{"compound": "MgZnF₄", "space_group": "No. 65", "method": "DFT-r2SCAN", "volume [Å³/atom]": 11.2}
{"compound": "potassium trifluorostannate(II) (KSnF₃)", "space_group": "No. 62", "method": "DFT-r2SCAN", "volume [Å³/atom]": 19.1, "lab value": "KSnF3 (P-1): volume 19.00 Å³/atom (293 K, diffraction)"}
{"compound": "Ba₃Si₄", "space_group": "No. 71", "method": "DFT-PBE", "volume [Å³/atom]": 28.6}
{"compound": "NpO3", "space_group": "R-3c", "method": "DFT-r2SCAN", "volume [Å³/atom]": 16.9}
{"compound": "YZr₄AlC₄", "space_group": "No. 160", "method": "DFT-r2SCAN", "volume [Å³/atom]": 15.5}
{"compound": "Ca₂ErCu₃", "space_group": "No. 38", "method": "DFT-r2SCAN", "volume [Å³/atom]": 23.2}
{"compound": "LaThAu", "space_group": "No. 62", "system": "treated as non-magnetic", "method": "r2SCAN+rVV10", "volume [Å³/atom]": 29.1}
{"compound": "Pd2SnGe", "space_group": "P21/m", "method": "DFT-r2SCAN", "volume [Å³/atom]": 17.9}
{"compound": "Li₅AgO₃", "space_group": "No. 11", "method": "DFT-r2SCAN", "volume [Å³/atom]": 9.7}
{"compound": "LuOsSi", "space_group": "No. 62", "method": "DFT-r2SCAN", "volume [Å³/atom]": 17.1}
{"compound": "Pd₄PtSbP", "space_group": "No. 123", "method": "DFT-r2SCAN", "volume [Å³/atom]": 15.9}
{"compound": "BaSi2P2ON6", "space_group": "Pmn21", "method": "DFT-r2SCAN", "volume [Å³/atom]": 12.2}
{"compound": "Ag₁₁Sb", "space_group": "No. 12", "method": "DFT-r2SCAN", "volume [Å³/atom]": 18.1}
{"compound": "Cr3Ge", "space_group": "Pm-3n", "method": "DFT-PBEsol", "volume [Å³/atom]": 11.6}
{"compound": "NaMgScBr₆", "space_group": "No. 43", "method": "r2SCAN+rVV10", "volume [Å³/atom]": 28.5}
{"compound": "Tb₂Mo₄Al₃C₃", "space_group": "No. 12", "method": "DFT-r2SCAN", "volume [Å³/atom]": 15.1}
{"compound": "LiTl₂InCl₆", "space_group": "No. 87", "method": "r2SCAN+rVV10", "volume [Å³/atom]": 24.9}
{"compound": "Pb₅Bi₃Te₁₀", "space_group": "No. 164", "method": "DFT-r2SCAN", "volume [Å³/atom]": 35.6}
{"compound": "Ba₄Pd₁₁Cd₂", "space_group": "No. 166", "method": "DFT-r2SCAN", "volume [Å³/atom]": 21.7}
{"compound": "CsPt4Ga4", "space_group": "I4/m", "method": "r2SCAN+rVV10", "volume [Å³/atom]": 20.3}
{"compound": "Zr3Al5Sb2", "space_group": "Cmmm", "method": "DFT-r2SCAN", "volume [Å³/atom]": 19.6}
{"compound": "Sr₂CaTeO₆", "space_group": "No. 148", "method": "DFT-r2SCAN", "volume [Å³/atom]": 13.9, "lab value": "Sr2CaTeO6 (P21/c): volume 13.91 Å³/atom (diffraction)"}
{"compound": "BaLa₄Y₅", "space_group": "No. 187", "method": "DFT-PBE", "volume [Å³/atom]": 36.0}
{"compound": "Cu7Sn2S8", "space_group": "F-43m", "method": "DFT-r2SCAN", "volume [Å³/atom]": 18.9}